First-principles data

1. TiSi3C4 (P-4m2), -1.2% uniaxial strain along [001]: MACE-MPA-0 (machine-learned potential) energy relative to the unstrained structure 0.905 meV atom⁻¹, applied uniaxial stress (σ > 0 for tension) -2.117 GPa
2. orthorhombic Nb3MoO8 (Cmmm, #65), biaxially strained by -1% in the (100) plane: PBEsol magnetization M 0.09 μ_B/atom
3. L12 NiPt3 (Pm-3m), -2.4% biaxial strain in the (110) plane: PBE (remark: doubtful) energy relative to the unstrained structure 18.67 meV atom⁻¹, average in-plane stress (tensile positive) -7.859 GPa
4. cubic Cs2NaFeF6 (Fm-3m, #225), biaxially strained by -4.5% in the (001) plane: SevenNet-0 (machine-learned potential) average volume per atom 16.9 A^3/atom [observed: unstrained Cs2NaFeF6 (Fm-3m): volume 16.68 Å³/atom (diffraction)]
5. orthorhombic PbZrO3 (Amm2, #38), biaxially strained by -1% in the (010) plane: LDA energy relative to the unstrained structure 2.055 meV atom⁻¹, average in-plane stress (tensile positive) -2.362 GPa
6. tetragonal HfSnO4 (P-4m2, #115): PBE0 calculated E_gap 4.10 eV
7. PtAgCuAl (Pmmm), -1% uniaxial strain along [010]: LDA density of states within about 0.2 eV of the Fermi energy 0.378 states/eV per atom, avg. Fermi velocity vF 7.126 10⁵ m/s
8. cubic Ni (Im-3m, #229): PBEsol magnetization M 0.50 μ_B/atom [observed: Ni (bcc, Im-3m): saturation moment per atom 0.52 μB (film under 3.5 nm thick on GaAs(001))]
9. AgCu2Sb (F-43m): LDA average volume per atom 15.7 A^3/atom
10. rhombohedral BaHfH6 (R-3m, #166), at a pressure of 3 GPa: PBE calculated E_gap 0.00 eV
11. orthorhombic CaCu3Zn2 (Cmmm, #65): PET-MAD-S 1.6 (machine-learned potential) (remark: without LO-TO splitting) highest phonon wavenumber at q = 0 (without LO–TO splitting) 241 1/cm
12. rhombohedral Cs2GeCl3I3 (R3m, #160), uniaxially strained by +0.75% along [0001]: HSE06 calculated Eg^dir 1.092 eV